DFT results

According to PET-MAD-S 1.6 (machine-learned potential), HfZr3TiN5 [Cm] has a shear modulus (VRH average) of 134.2 GPa, a VRH Young's modulus of 332.9 GPa, a Poisson's ratio (Voigt–Reuss–Hill average) of 0.240, a vL (polycrystal) of 6.929 km/s, a polycrystalline transverse sound velocity of 4.053 km/s and an elastic Debye temperature θD of 591.4 K.
At the WC level, InGaAsSb [Pmm2, No. 25] (remark: doubtful: it includes the strain energy of another functional's geometry) shows an E_form of -0.13 eV atom⁻¹.
At the PET-OMAD-S (machine-learned potential) level, sodium carbide (NaC) [I41/acd, No. 142] (+1.5% biaxial strain in the (001) plane) shows an average volume per atom of 18.0 Å³ per atom. When unstrained NaC (I41/acd) is measured, the volume is 18.12 Å³/atom (diffraction).
According to DFT-r2SCAN, Cd3MgS4 [Cmmm] has a calculated lowest direct band-gap energy E_dir of 0.728 eV.
According to rigid-ion Morse (force field), scandium aluminum oxide (ScAlO3) [R32, No. 155] (-2% biaxial strain in the (0001) plane) has an average volume per atom of 9.9 Å³ per atom. In the lab, unstrained ScAlO3 (Pnma) shows a volume of 9.30 Å³/atom (diffraction).
At the DFT-r2SCAN level, anatase-type SnO2 [I41/amd, No. 141] (remark: doubtful) shows a hole effective mass (harmonic mean over directions) of 3.366 m0.
According to GW (G₀W₀@PBE), aluminum nitride (AlN) [Fm-3m, No. 225] (+1% biaxial strain in the (111) plane) has a calculated lowest direct band-gap energy E_dir of 6.764 eV. In experiments on AlN (F-43m), the smallest direct gap is 5.93 eV (film, spectroscopic ellipsometry).
According to EAM (force field), Fe6CoPt intermetallic [P4/mmm, No. 123] (+3% biaxial strain in the (001) plane) has an E_strain of 14.08 meV per atom and an average in-plane normal stress (+ tensile, − compressive) of 6.521 GPa.
According to DFT-PBEsol, lutetium yttrium scandium oxide (LuYSc2O6) [P4/mmm, No. 123] (remark: doubtful) has a hole effective mass (harmonic mean over directions) of 0.867 m0.
According to DFT-PBE, titanium oxide (TiO2) [P3221, No. 154] (-1.6% biaxial strain in the (0001) plane) has a softest optical mode frequency at q = 0 (negative if unstable) of -28.11 cm-1.
According to MACE-MPA-0 (machine-learned potential), a freestanding sheet of GeS (-3% biaxial strain in its plane) has an E_strain of 12.77 meV per atom and a mean normal membrane stress (tension positive) of -1.845 N/m.
According to DFT-r2SCAN, a sheet of CuInP2Se6 (+2% uniaxial strain along a shortest lattice vector) has an E_vac − E_CBM of 4.36 eV.
According to DFT-PBE, RuNiAl2 intermetallic [P4/mmm, No. 123] has a density of states N(E) averaged over approximately EF ± 0.2 eV of 0.344 states/eV per atom and a ⟨vF⟩ of 5.340 10⁵ m/s.
According to DFT-PBEsol, PbSi6C5Ge2 [R3m, No. 160] has an average volume per atom of 14.3 Å³ per atom.
According to PET-OMat-S (machine-learned potential), RuPbS4 [Cmmm] has an E_form of 0.03 eV atom⁻¹.
At the DFT-PBE level, M'-type TaLuO4 (remark: doubtful) shows a hole effective mass (harmonic mean over directions) of 1.853 m0.
At the DFT-PBEsol level, Hf2Zr3N5 [R-3m] shows an average volume per atom of 11.6 Å³ per atom.
According to HSEsol, MnSrSbF [P4/nmm, No. 129] (+1.5% biaxial strain in the (001) plane) has a magnetic moment of 0.00 μ_B/atom.
According to DFT-r2SCAN, CuAu-ordered Ga2PAs [P-4m2] has a compression modulus of 84 GPa.
At the SevenNet-l3i5 (machine-learned potential) level, zirconium tungsten aluminum carbide (ZrWAlC) [P3m1, No. 156] (P3m1 order with 33% unlike pairs) shows an E_form of -0.33 eV atom⁻¹.
According to SCAN, hafnium sulfide (Hf2S) [P63/mmc, No. 194] (-2.4% biaxial strain in the (0001) plane, other dimensions held) has a density of states N(E) averaged over approximately EF ± 0.2 eV of 0.408 states/eV per atom.
According to PET-OMat-S (machine-learned potential), spinel Y2MgSe4 has an average volume per atom of 28.5 Å³ per atom.
According to PET-OMAD-S (machine-learned potential), PdAu intermetallic [R-3m, No. 166] (+2.4% uniaxial strain along [1-100]) has an average volume per atom of 15.8 Å³ per atom.
According to DFT-PBEsol, HfZrN2 [R-3m] (-2.25% biaxial strain in the (0001) plane, other dimensions held) has a density of states N(E) averaged over approximately EF ± 0.2 eV of 0.290 states/eV per atom, a ⟨vF⟩ of 8.823 10⁵ m/s, an E_strain of 25.23 meV per atom and an average in-plane normal stress (+ tensile, − compressive) of -16.13 GPa.